We ran PBEsol on NaYBi6 [P4/mmm] (+2.25% uniaxial strain along [001], other dimensions held) and found that its N(E) within ~0.2 eV of EF is 0.491 states/eV per atom, its strain energy is 2.372 meV/atom and its σ_uniaxial (tensile > 0) is 1.375 GPa. When AgGa6Ir [P-6m2] (at p = 6 GPa) is calculated with optB88-vdW, the N(E) within ~0.2 eV of EF is 0.387 states/eV per atom. We ran PBE on an isolated sheet of Br2CoS2W and found that its N(E) within ~0.2 eV of EF is 0.630 states/eV per atom, its spin polarization P close to the Fermi level is 34.48 % and its largest single-site spin moment (m_max) is 0.548 μ_B. We ran LDA on TiRu2Al [P4/mmm] (+3% uniaxial strain along [001]) and found that its N(E) within ~0.2 eV of EF is 0.592 states/eV per atom, its ⟨vF⟩ is 4.043 10⁵ m/s, its strain energy is 11.19 meV/atom and its σ_uniaxial (tensile > 0) is 8.955 GPa. When Al6CoPt3 [P3m1] (under biaxial strain of +0.8% in the (0001) plane) is calculated with LAK, the N(E) within ~0.2 eV of EF is 0.318 states/eV per atom. We ran PBE on Mg2TlZn [F-43m] (using the Mg2TlAl cell parameters) and found that its N(E) within ~0.2 eV of EF is 0.482 states/eV per atom and its ⟨vF⟩ is 11.88 10⁵ m/s. When HfIn2MnSi2 [P-3m1] is calculated with LDA, the N(E) within ~0.2 eV of EF is 0.724 states/eV per atom, the spin polarization P close to the Fermi level is -29.13 % and the largest single-site spin moment (m_max) is 3.155 μ_B. When hexagonal titanium diboride (at p = 8 GPa) is calculated with PW91, the N(E) within ~0.2 eV of EF is 0.123 states/eV per atom. When rock-salt iron(II) oxide (under biaxial strain of -1% in the (001) plane) is calculated with PW91, the N(E) within ~0.2 eV of EF is 0.610 states/eV per atom, the ⟨vF⟩ is 3.273 10⁵ m/s, the spin polarization P close to the Fermi level is -99.52 % and the largest single-site spin moment (m_max) is 3.637 μ_B. As measured, FeO (Fm-3m) has an ordered moment of 4.03 μB (for Fe, for the composition Fe₀.₉₉O, at 8 K, by neutron diffraction, on a powder). We ran SCAN on Hg2SSe [R-3m] and found that its N(E) within ~0.2 eV of EF is 0.461 states/eV per atom and its ⟨vF⟩ is 5.472 10⁵ m/s. When CoIrSi4 [R-3m] (at p = 2 GPa) is calculated with PBEsol, the N(E) within ~0.2 eV of EF is 0.329 states/eV per atom. We ran PBE on F2NNa4P [P3m1] (at p = 3 GPa) and found that its N(E) within ~0.2 eV of EF is 0.174 states/eV per atom. We ran PBEsol on CoFe2Pd [P4/mmm] (under biaxial strain of -3.6% in the (001) plane) and found that its N(E) within ~0.2 eV of EF is 0.929 states/eV per atom, its ⟨vF⟩ is 2.993 10⁵ m/s, its spin polarization P close to the Fermi level is -62.61 % and its largest single-site spin moment (m_max) is 2.805 μ_B. When an isolated sheet of S4SnTi (ε_biax = -1.2% in plane) is calculated with PW91, the N(E) within ~0.2 eV of EF is 0.162 states/eV per atom, the strain energy is 2.977 meV/atom and the avg. in-plane σ2D (tension > 0) is -1.043 N/m. When TaMoCSi [R3m] (+1.6% biaxial strain in the (0001) plane) is calculated with PBEsol, the N(E) within ~0.2 eV of EF is 0.795 states/eV per atom, the ⟨vF⟩ is 3.707 10⁵ m/s, the strain energy is 4.594 meV/atom and the mean biaxial stress (tension positive) is 3.383 GPa. When AsGa2N [P3m1] is calculated with PBE, the N(E) within ~0.2 eV of EF is 0.145 states/eV per atom. We ran LAK on CN2Ru3 [Amm2] and found that its N(E) within ~0.2 eV of EF is 0.571 states/eV per atom. When an isolated sheet of S2Se2TaW is calculated with LDA, the N(E) within ~0.2 eV of EF is 0.499 states/eV per atom. We ran PBEsol on GdGe2Y [Amm2] (under biaxial strain of +0.5% in the (100) plane) and found that its N(E) within ~0.2 eV of EF is 0.567 states/eV per atom, its ⟨vF⟩ is 4.022 10⁵ m/s, its spin polarization P close to the Fermi level is -12.67 %, its largest single-site spin moment (m_max) is 6.998 μ_B, its strain energy is 0.587 meV/atom and its mean biaxial stress (tension positive) is 0.878 GPa. When N4NbTi2V [Pmmm] (under biaxial strain of -1% in the (001) plane) is calculated with PBEsol, the N(E) within ~0.2 eV of EF is 0.544 states/eV per atom, the strain energy is 3.674 meV/atom and the mean biaxial stress (tension positive) is -6.194 GPa. When a sheet of MgSiS3 is calculated with rev-vdW-DF2, the N(E) within ~0.2 eV of EF is 0.335 states/eV per atom. We ran LAK on Hg3SbAs [Cmme] (at 1.5 GPa) and found that its N(E) within ~0.2 eV of EF is 0.333 states/eV per atom. We ran r²SCAN on Co2Th [Fd-3m] and found that its N(E) within ~0.2 eV of EF is 1.157 states/eV per atom, its Voigt–Reuss–Hill shear modulus is 37.53 GPa, its E_VRH is 104.2 GPa, its elastic stiffness c11 is 194.8 GPa, its elastic stiffness c12 is 135.2 GPa and its elastic stiffness c44 is 43.84 GPa. We ran PBEsol on Ge4Ni2PdPt [Pm] (-0.75% axial strain in the [010] direction) and found that its N(E) within ~0.2 eV of EF is 0.366 states/eV per atom, its strain energy is 0.271 meV/atom and its σ_uniaxial (tensile > 0) is -0.765 GPa. When divanadium nitride [I4_1/amd] ([110]–[001] shear strain: +1.12%) is calculated with PBEsol, the N(E) within ~0.2 eV of EF is 0.877 states/eV per atom, the strain energy is 0.410 meV/atom and the τ_shear is 1.121 GPa. When Al2CCdGe [P3m1] is calculated with TPSS, the N(E) within ~0.2 eV of EF is 0.295 states/eV per atom. We ran revPBE on Ge2Si4W3 [I4/mmm] (under biaxial strain of +1.5% in the (001) plane) and found that its N(E) within ~0.2 eV of EF is 0.125 states/eV per atom. When an isolated sheet of Se4SnTi is calculated with revPBE, the N(E) within ~0.2 eV of EF is 0.197 states/eV per atom. We ran PBEsol on rock-salt hafnium nitride and found that its N(E) within ~0.2 eV of EF is 0.300 states/eV per atom, its ⟨vF⟩ is 11.00 10⁵ m/s, its Voigt–Reuss–Hill shear modulus is 170.6 GPa, its E_VRH is 428.7 GPa, its elastic stiffness c11 is 657.0 GPa and its elastic stiffness c12 is 112.1 GPa. Measurements on HfN (Fm-3m) find a shear modulus of 202 GPa (cubic), a Young's modulus of 530 GPa (fcc), a C11 of 679 GPa (rock salt) and a C12 of 119 GPa (295 K, neutron scattering). We ran PBE+D3(BJ) on HfSTe [P3m1] (-1% axial strain in the [11-20] direction) and found that its N(E) within ~0.2 eV of EF is 0.242 states/eV per atom, its ⟨vF⟩ is 4.040 10⁵ m/s, its strain energy is 0.778 meV/atom and its σ_uniaxial (tensile > 0) is -0.836 GPa. We ran PBEsol on C3Ge2Si4Sn [R3m] and found that its N(E) within ~0.2 eV of EF is 0.164 states/eV per atom. When MnP2Ru [P2_1/m] ((100) in-plane biaxial strain of -4.5%, no out-of-plane cell relaxation) is calculated with rev-vdW-DF2, the N(E) within ~0.2 eV of EF is 0.381 states/eV per atom, the strain energy is 90.95 meV/atom and the mean biaxial stress (tension positive) is -29.49 GPa.